Computed values

[DD-r2SCANH] CoLaH6 in R-3m: calculated max. energy gap near EF = 3.346 eV, calculated highest occupied to lowest unoccupied eigenvalue gap = 3.346 eV
[r2SCAN] orthorhombic SnSrO3 in Pnma, Cr_Sn, substituted fraction x = 1/8: calculated max. energy gap near EF = 1.332 eV, calculated highest occupied to lowest unoccupied eigenvalue gap = 0.731 eV; vs expt.: undoped SnSrO3 (perovskite, Pnma): optical gap 4.06 eV
[HSE06] BiAuSr2O6 in C2/m, Y_Sr, substituted fraction x = 1/10: calculated max. energy gap near EF = 2.414 eV, calculated highest occupied to lowest unoccupied eigenvalue gap = 0.000 eV
[LDA] Al2GaPAs2 in P3m1, Sb_P (next to 1 Al and 3 Ga), substituted fraction x = 1/8: calculated max. energy gap near EF = 0.980 eV, calculated highest occupied to lowest unoccupied eigenvalue gap = 0.980 eV
[HSE06] Li2TeI6, sheet: calculated max. energy gap near EF = 2.853 eV, calculated highest occupied to lowest unoccupied eigenvalue gap = 2.853 eV
[WC] HfBaS3 in Cmmm, Se_S (6-fold site), substituted fraction x = 1/18: calculated max. energy gap near EF = 0.658 eV, calculated highest occupied to lowest unoccupied eigenvalue gap = 0.658 eV
[HISS] VSe2H, Vac_Se⁰ in a sheet, supercell size: 48 atoms: calculated max. energy gap near EF = 1.022 eV, calculated highest occupied to lowest unoccupied eigenvalue gap = 1.022 eV
[LDA] Al2GaAs2Sb in P1, V_Al⁰ (site 3 of 4), supercell size: 48 atoms: calculated max. energy gap near EF = 0.200 eV, calculated highest occupied to lowest unoccupied eigenvalue gap = 0.000 eV
[TASK] Ca3BSbO3 in P6_3/mmc: calculated max. energy gap near EF = 3.424 eV, calculated highest occupied to lowest unoccupied eigenvalue gap = 3.424 eV
[HSE06] Al3YbB4O12 in R32, V_B⁰ (site 1 of 2), supercell size: 40 atoms (remark: 4f levels left out; 4f moments left out): calculated max. energy gap near EF = 4.496 eV, calculated highest occupied to lowest unoccupied eigenvalue gap = 1.503 eV, total spin moment per cell = 3 Bohr magnetons, largest on-site spin moment = 0.813 Bohr magnetons
[vdW-DF3-opt2] Zr3HfS6Se2 in P1: calculated max. energy gap near EF = 0.443 eV, calculated highest occupied to lowest unoccupied eigenvalue gap = 0.443 eV
[HSE12s] NiWO4 in P2/c (remark: not the ground state): calculated max. energy gap near EF = 4.471 eV, calculated highest occupied to lowest unoccupied eigenvalue gap = 4.471 eV, largest on-site spin moment = 1.810 Bohr magnetons; vs expt.: band gap 2.97 eV (wolframite), ordered moment 2.25 μB (for Ni, by neutron diffraction, on a single crystal)